Heusler FeCo2Ge (space group Fm-3m) by r²SCAN -> mean carrier speed at the Fermi energy 9.742 10⁵ m/s, maximum local spin moment 3.079 μ_B
TiWN2 (space group P-3m1), at 15 GPa by revPBE (remark: doubtful) -> mean carrier speed at the Fermi energy 4.108 10⁵ m/s
SnAsGe$_2$ (space group Pmm2, orthorhombic) by GGA-PBEsol -> mean carrier speed at the Fermi energy 9.606 10⁵ m/s
elemental silver (Ag) (space group Fm$\bar{3}$m, cubic) by revPBE -> mean carrier speed at the Fermi energy 14.22 10⁵ m/s
TaWN2 (space group P4/mmm), on the lattice of TaNbN2 by GGA-PBEsol (remark: doubtful) -> mean carrier speed at the Fermi energy 6.518 10⁵ m/s
NiAs-type chromium antimonide (space group P6$_3$/mmc, hexagonal), at 2.5 GPa by DFT-LDA (remark: doubtful) -> mean carrier speed at the Fermi energy 3.373 10⁵ m/s
Mn2OTe (space group P-6m2) by GGA-PBEsol -> mean carrier speed at the Fermi energy 2.511 10⁵ m/s, maximum local spin moment 3.796 μ_B
Fe$_3$Ge (iron germanide) (space group Fm$\bar{3}$m, cubic) by r²SCAN -> mean carrier speed at the Fermi energy 4.041 10⁵ m/s, DOS spin polarization near E$_F$ -43.06 %, maximum local spin moment 2.617 μ_B [experiment: Fe3Ge (Pm-3m): ordered moment 2.2 μB (for Fe, magnetization and Mossbauer spectroscopy)]
lithium indium telluride (LiInTe$_2$) (space group R$\bar{3}$m, rhombohedral) by GGA-PBE -> mean carrier speed at the Fermi energy 3.726 10⁵ m/s
LaGaGe (lanthanum gallium germanide) (space group P$\bar{6}$m2, hexagonal) by PBEsol+SOC -> mean carrier speed at the Fermi energy 4.350 10⁵ m/s
Ni$_2$NF (space group P$\bar{4}$m2, tetragonal) by DFT-LDA -> mean carrier speed at the Fermi energy 1.684 10⁵ m/s
Au-Cd compound Au$_3$Cd (space group Pm$\bar{3}$m, cubic), at 12 GPa by SCAN (remark: doubtful) -> mean carrier speed at the Fermi energy 11.39 10⁵ m/s
B2 PdMn by TPSS (remark: not the ground state; doubtful) -> mean carrier speed at the Fermi energy 5.467 10⁵ m/s
YSn3 (space group Fm-3m), at 3 GPa by RPBE (remark: doubtful) -> mean carrier speed at the Fermi energy 6.150 10⁵ m/s
MoVN$_2$ (molybdenum vanadium nitride) (space group P4/mmm, tetragonal), at 20 GPa by PW91 -> mean carrier speed at the Fermi energy 4.638 10⁵ m/s
InBSb$_2$ (space group P$\bar{4}$m2, tetragonal), +3% uniaxial strain along [001], other dimensions held by GGA-PBEsol -> mean carrier speed at the Fermi energy 4.724 10⁵ m/s, strain energy 7.019 meV/atom, uniaxial stress (+ tensile, − compressive) 2.938 GPa
WGe (space group Pmma) by GGA-PBEsol (remark: doubtful) -> mean carrier speed at the Fermi energy 4.034 10⁵ m/s
HgCoAsBr (space group P3m1, trigonal) by MS2 -> mean carrier speed at the Fermi energy 3.332 10⁵ m/s
Ni-Cu compound NiCu (space group P$\bar{6}$m2, hexagonal) by GGA-PBE -> mean carrier speed at the Fermi energy 3.275 10⁵ m/s, direction-averaged Drude plasma frequency 5.271 eV, ħω_p,ab 5.648 eV, free-carrier plasma energy in the c direction 4.424 eV, direction-averaged ρλ 6.954 10⁻¹⁶ Ω m², in-plane ρλ product 5.873 10⁻¹⁶ Ω m²
GaCuOSe (space group P3m1, trigonal) by GGA-PBEsol (remark: doubtful) -> mean carrier speed at the Fermi energy 3.290 10⁵ m/s
TiMoN$_2$ (titanium molybdenum nitride) (space group P$\bar{3}$m1, trigonal) by PBE+SOC -> mean carrier speed at the Fermi energy 3.521 10⁵ m/s
LiIr (space group P-6m2) by GGA-PBE -> mean carrier speed at the Fermi energy 4.341 10⁵ m/s, direction-averaged Drude plasma frequency 7.100 eV, ħω_p,ab 8.687 eV, free-carrier plasma energy in the c direction 0.567 eV, direction-averaged ρλ 7.862 10⁻¹⁶ Ω m², in-plane ρλ product 5.262 10⁻¹⁶ Ω m²
Pd-Au compound PdAu (space group R$\bar{3}$m, rhombohedral), +3.6% biaxial strain in the (10-10) plane, other dimensions held by GGA-PBE -> mean carrier speed at the Fermi energy 4.765 10⁵ m/s, strain energy 40.94 meV/atom, mean in-plane stress σ$_∥$ (positive = tensile) 9.887 GPa
ordered PtSb$_{0.5}$As$_{0.5}$ (space group P$\bar{6}$m2, hexagonal), -2% biaxial strain in the (0001) plane by r²SCAN (remark: doubtful) -> mean carrier speed at the Fermi energy 6.399 10⁵ m/s